Simulation summary

TlFeBr3 in Pnma, (001) surface, 22.6 Å film
functional: PBEsol
work function Φ: 4.62 eV

AgGaPd₂ (1 1 0) surface in P4/mmm, no. 123, 4.1-Å-thick slab
functional: HSE06
theoretical VBM–CBM gap: 0.00 eV

ordered Hf₀.₅Ti₀.₅Al₂ in F-43m, no. 216, Pb substituting for Al, site fraction 1/32
functional: LDA
remark: doubtful: it includes the strain energy of another functional's geometry
substitutional energy: 2.25 eV

wurtzite-derived Mg₂N₃Sb (1 1 0) surface in Cmc2₁, no. 36, 15.4-Å-thick slab
functional: PET-OMat-S (machine-learned potential)
γ_surf: 1.50 J/m²

MoNbS₆W in P3m1, no. 156, Sb substituting for S (site 1 of 6), site fraction 1/24
functional: HSE12
DOS within ~0.4 eV of EF: 0.111 states/eV per atom

S₇Sn₃TeZr in P3m1, no. 156, neutral Te antisite on the Sn site (site 3 of 3), supercell size: 36 atoms, reference: pure elements
functional: r2SCAN+D3(BJ)
E_f: 1.88 eV

IrLa₂ (10-10) surface in P-3m1, no. 164, 10.9-Å-thick slab
functional: r2SCAN+SOC
γ_surf: 0.90 J/m²

Au₃InNi₃Sn₅ in P3m1, no. 156, neutral vacancy on the Au sublattice (site 1 of 3), supercell size: 36 atoms, reference: pure elements
functional: PBEsol
E_f: 1.23 eV

AcBrO in P4/nmm, no. 129
functional: HSE06
mean atomic volume: 23.5 Å³/atom
measured: volume 22.62 Å³/atom (diffraction)

Al₃GaIn₂Se₆ in Cm, no. 8
functional: rev-vdW-DF2
theoretical VBM–CBM gap: 1.10 eV

Cd₃S₂Se in Fdd2, no. 43, Te substituting for Se, site fraction 1/4
functional: r²SCAN
theoretical widest band gap in the vicinity of the Fermi level: 1.227 eV
theoretical ε(lowest unoccupied) − ε(highest occupied): 1.227 eV

Mn₃TaV₂ in P4/mmm, no. 123, neutral vanadium antisite on the Mn site (next to 6 Mn and 8 V), supercell size: 24 atoms, reference: pure elements
functional: r²SCAN
E_f: 0.25 eV

SSbSc₂ (10-10) surface in R-3m, no. 166, 9.9-Å-thick slab
functional: PBEsol
γ_surf: 1.20 J/m²

I₄MgV, neutral I antisite on the vanadium site in a sheet, supercell size: 36 atoms, reference: pure elements
functional: HSE06
E_f: 5.55 eV

La₂O₆PtZn (11-20) surface in R-3, no. 148, 11.4-Å-thick slab
functional: WC
remark: doubtful: it includes the strain energy of another functional's geometry
γ_surf: 1.39 J/m²

AlBP₂ (1 0 0) surface in Pmn2₁, no. 31, 15.5-Å-thick slab
functional: HSE06
CBM depth below vacuum: 3.63 eV

cubic inverse perovskite Ca₃GeO, Zr substituting for Ca, site fraction 1/21
functional: r²SCAN
M_tot per cell: 1.926 μB
maximum local spin moment: 0.815 μB

Al₂LaY in P4/mmm, no. 123, Cd substituting for Al, site fraction 1/16
functional: HSE06
substitutional energy: 0.11 eV

CsTeSe3 in P21/c, (001) surface, 19.6 Å film
functional: HISS
CBM depth below vacuum: 2.83 eV

Ge₂Rh₄Y (0 0 1) surface in P4₂/mnm, no. 136, 5.8-Å-thick slab
functional: r²SCAN
DOS within ~0.2 eV of EF: 0.920 states/eV per atom

Cu₂MgO₈V₂ in C2/m, no. 12
functional: HSE06
remark: not the ground state
maximum local spin moment: 0.728 μB

S₂Ti in I4/m, no. 87
functional: DD-r2SCANH
theoretical widest band gap in the vicinity of the Fermi level: 0.898 eV
theoretical ε(lowest unoccupied) − ε(highest occupied): 0.898 eV
measured: S2Ti (P-3m1): band gap 0.2 eV (approximate, degenerate semiconductor)

DyIn₂Ni in Cmcm, no. 63
functional: PBEsol
mean atomic volume: 20.3 Å³/atom

Cu₂ErSi₂ in I4/mmm, no. 139
functional: PBEsol
mean atomic volume: 15.2 Å³/atom